Computed values

* TiCa2SiO6 (P4/mmm, no. 123): rigid-ion Morse (force field) bulk modulus B 199 GPa; vs measured: TiCa2SiO6 (Fm-3m): bulk modulus 188 GPa (ultrasonic interferometry)